Simulation summary

[PBEsol] AgLaO2 (R-3m, #166), at 2.5 GPa: total (electronic + ionic) dielectric constant = 11.2
[PET-OMAD-S (machine-learned potential)] GeSi5 (P3m1), -1% biaxial strain in the (0001) plane: V/N = 20.1 Å³ per atom
[r2SCAN] cubic FeSrO3: magnetization M = 0.78 μ_B/atom; vs experiment: saturation moment per atom 0.7 μB (in a saturating field, 4 K, pulsed-field magnetization along [111])
[EAM (force field)] Ta2W (P-3m1, #164) (remark: without LO-TO splitting): top zone-centre optical mode = 170 1/cm
[GFN1-xTB (tight binding)] In3PAs2 (Imm2, #44): minimum optical phonon frequency ω_min at the Γ point (imaginary modes negative) = 26.38 1/cm
[PBE] AlGa2Ni2Tm (P6/mmm, #191): V/N = 15.6 Å³ per atom
[LDA] AlP (P63mc), at 10 GPa: minimum optical phonon frequency ω_min at the Γ point (imaginary modes negative) = 75.34 1/cm, average electronic part of the relative permittivity = 8.422; vs experiment: AlP (cubic, F-43m) at ambient pressure: electronic permittivity 7.4
[PBE] WC (P-6m2, #187), on the lattice of NbC: average nearest-neighbor distance ⟨d_NN⟩ = 2.277 Å, avg. NN distance at the W site (6 neighbors) = 2.277 Å
[PBEsol+D3] AlIn4P4As (Cm, #8): calculated E_gap = 0.87 eV
[LDA] NbTaO5 (Pm, #6), +1% uniaxial strain along [001]: V/N = 13.3 Å³ per atom
[PBE] Bi2SeTe2, sheet (remark: doubtful): EA = 4.91 eV
[PBEsol] NiPtMo (Imm2, #44): V/N = 13.5 Å³ per atom
[PBE0@PBE] Al2NaKTe4 (I422, #97), +1.5% uniaxial strain along [001]: calculated E_gap = 2.84 eV
[SevenNet-l3i5 (machine-learned potential)] Fe3NiB4 (Imm2): minimum optical phonon frequency ω_min at the Γ point (imaginary modes negative) = 122.8 1/cm
[r2SCAN] Ta2Mo4Co7 (R3m): electronic density of states near the Fermi level (within about 0.4 eV) = 0.996 states/eV per atom, spin polarisation near the Fermi level = -21.85 %, largest local spin magnetic moment μ_spin = 1.884 μ_B
[optB88-vdW] C15 Zn2Zr (Fd-3m, #227), at 5 GPa: V/N = 15.8 Å³ per atom; vs experiment: Zn2Zr (Fd-3m) at ambient pressure: volume 16.86 Å³/atom (diffraction)